Lattice constant c: calculated and measured

Fe2Sn (P63/mmc)
- calculated, GGA-PBEsol: 5.167 Å
- experiment: 5.222 Å (diffraction)

tetragonal Mo5Si3
- calculated, PBE0: 4.872 Å
- calculated, GGA-PBEsol: 4.87 Å
- calculated, LAK: 4.94 Å
- calculated, HSE06: 4.843 Å
- calculated, AM05: 4.859 Å
- calculated, LDA: 4.839 Å
- calculated, r²SCAN: 4.895 Å
- calculated, GGA-PBE: 4.919 Å
- experiment: 4.909 Å
- experiment: 4.903 Å (tetragonal D8m (W5Si3 type), 300 K, powder XRD refinement)

KIO4 (I41/a)
- calculated, r2SCAN0: 12.35 Å
- calculated, LDA: 11.92 Å
- calculated, r2SCAN+D4: 12.39 Å
- calculated, GGA-PBE: 12.97 Å
- calculated, r²SCAN: 12.48 Å
- calculated, HSE06+D3: 12.37 Å
- calculated, HSE06: 12.69 Å
- calculated, PBE+D3: 12.64 Å
- experiment: 12.604 Å (tetragonal, H0_4)

Y5Sb3 (P63/mcm)
- calculated, GGA-PBEsol: 6.223 Å
- calculated, r²SCAN: 6.337 Å
- experiment: 6.326 Å (powder X-ray diffraction)

YCr4Al8 (I4/mmm)
- calculated, GGA-PBE: 5.054 Å
- experiment: 5.12 Å (CeMn4Al8 type)

Ca3Ni7B2 (R-3m)
- calculated, GGA-PBE: 21.27 Å
- experiment: 21.433 Å (diffraction)

tetragonal DyOCl
- calculated, GGA-PBEsol: 6.59 Å
- experiment: 6.62 Å (PbFCl type)
- experiment: 6.624 Å (tetragonal PbFCl-type, powder X-ray diffraction)

NaCu4S4 (P-3m1)
- calculated, r²SCAN: 12.05 Å
- calculated, GGA-PBE: 12.23 Å
- calculated, GGA-PBEsol: 12.02 Å
- experiment: 12.07 Å